Crystal	Space group	Case	Functional	Remark	Result	lab value
K$_2$NaLiTeSe	I2$_1$2$_1$2$_1$, orthorhombic	-	r2SCAN	-	unit-cell parameter a 6.785 Å; b 6.846 Å; c lattice constant 15.44 Å; calculated density 2.914 g/cc; mean distance to the closest neighbouring atom 3.051 Å	-
eta-AuSn$_4$	Ccce, orthorhombic	+0.8% uniaxial strain parallel to [001]	PBEsol	-	N(E) within ~0.2 eV of E$_F$ 0.448 states/eV per atom; E$_{strained}$ − E$_{unstrained}$ 0.253 meV atom⁻¹; longitudinal stress in uniaxial tension (+) or compression (−) 0.503 GPa	-
cadmium iridium fluoride CdIrF$_6$	R$\bar{3}$, rhombohedral	-	r2SCAN	-	ΔE$_f$ -1.98 eV atom⁻¹	-
As$_2$Se$_3$	C2/m, monoclinic	ε = +3% along [100], all other strain components zero	r2SCAN+D3(BJ)	-	E$_{strained}$ − E$_{unstrained}$ 2.010 meV atom⁻¹; longitudinal stress in uniaxial tension (+) or compression (−) 0.835 GPa	-
Sr-Ce-Hg compound SrCeHg$_2$	P4/mmm, tetragonal	-	HSE06	-	magnetization M 0.27 Bohr magnetons per atom	-
Ca2SnS3	Immm	-	PET-OMAD-S (machine-learned potential)	-	bulk modulus K 59 GPa	-
Na$_4$Au$_2$PAs	Amm2, orthorhombic	-	PET-OMat-S (machine-learned potential)	-	G$_{VRH}$ 10.16 GPa; VRH Young's modulus 27.22 GPa; isotropic Poisson ratio (VRH) 0.340; longitudinal sound speed in the polycrystalline material 2.785 km/s; transverse sound velocity v$_t$ of the polycrystalline aggregate 1.372 km/s; Debye temperature Θ$_D$ from the average sound velocity 161.8 K	-
InGaGe$_2$O$_7$	Imma, orthorhombic	-	MACE-MPA-0 (machine-learned potential)	-	largest normal-mode wavenumber at the simulation cell's Brillouin-zone center 797.6 cm⁻¹	-
TiTaC2	R3m	-	r2SCAN+rVV10	-	N(E) within ~0.2 eV of E$_F$ 0.438 states/eV per atom; average v$_F$ 3.596 10⁵ m/s	-
MgK2ZnH5F	I4mm	-	LDA	-	largest normal-mode wavenumber at the simulation cell's Brillouin-zone center 1426 cm⁻¹	-
YZn2Ga2	I4/mmm	at 3 GPa	PBEsol	-	lowest q = 0 optical phonon frequency ν$_{opt}$ (minus sign if imaginary) 81.59 cm⁻¹	-
Al2B3As3Sb2	Imm2	at 16 GPa	PBEsol	-	calculated band gap 0.00 eV	-
LaScGa2	P4/mmm	+1% uniaxial strain along [001]	r2SCAN+SOC	-	N(E) within ~0.2 eV of E$_F$ 0.558 states/eV per atom; average v$_F$ 4.096 10⁵ m/s; E$_{strained}$ − E$_{unstrained}$ 0.572 meV atom⁻¹; longitudinal stress in uniaxial tension (+) or compression (−) 0.871 GPa	-
Hf-Ti-Cu compound HfTiCu	I4mm, tetragonal	-	PET-OMat-S (machine-learned potential)	-	bulk modulus K 115 GPa	-
Ca2AgZn	P4/mmm	-	r2SCAN	-	ρλ along the c-axis 10.31 10⁻¹⁶ Ω m²	-
Gd3YO	Pm-3m	at 0.5 GPa	r2SCAN	-	V/N 25.5 Å³ per atom	-
ordered Mg$_{0.4}$Zn$_{0.6}$O	Cm, monoclinic	using the Cd$_2$Zn$_3$O$_5$ cell parameters	PBEsol	-	lowest q = 0 optical phonon frequency ν$_{opt}$ (minus sign if imaginary) 109.4 cm⁻¹	-
CaLa$_2$SiO$_6$	R$\bar{3}$, rhombohedral	-	MACE-MPA-0 (machine-learned potential)	without LO-TO splitting	top zone-centre optical mode 677 cm⁻¹	-
hexagonal MoP	-	under biaxial strain of +1.5% in the (0001) plane	r2SCAN	-	unit-cell parameter a 3.284 Å; c lattice constant 3.153 Å; calculated density 7.156 g/cc; mean distance to the closest neighbouring atom 2.466 Å; d$_{min}$(P–first shell) 2.466 Å; longest P bond length in the first coordination shell 2.466 Å	unstrained MoP (P-6m2): density = 7.34 g/cm³; unstrained MoP (hP2, P-6m2): a = 3.23 Å
2H-SnS2	P-3m1	-0.8% biaxial strain in the (10-10) plane	BEEF-vdW	without LO-TO splitting	top zone-centre optical mode 331 cm⁻¹	unstrained SnS2 (P-3m1): highest zone-centre phonon = 339 cm⁻¹ (single crystal, room-temperature far-infrared reflectivity)
ordered Cs$_{0.5}$Rb$_{1.5}$Te	P$\bar{4}$m2, tetragonal	-	rMS-RPBEl	-	ΔE$_f$ -1.06 eV atom⁻¹	-
K$_2$ZnGeO$_4$	I$\bar{4}$, tetragonal	using the K$_2$CdGeO$_4$ cell parameters	r2SCAN+D3(BJ)	-	lowest q = 0 optical phonon frequency ν$_{opt}$ (minus sign if imaginary) 83.74 cm⁻¹; average high-frequency dielectric constant 2.937; zero-frequency electronic refractive index (directional average) 1.714; n$_e$ − n$_o$ -0.036	-
NaAg$_3$Cl$_2$I$_2$	C2, monoclinic	-	SG4	-	average high-frequency dielectric constant 4.074; zero-frequency electronic refractive index (directional average) 2.018	-
CsCl-type LaCd	Pm$\bar{3}$m, cubic	-	PBEsol	-	V/N 28.9 Å³ per atom	volume = 29.89 Å³/atom (diffraction)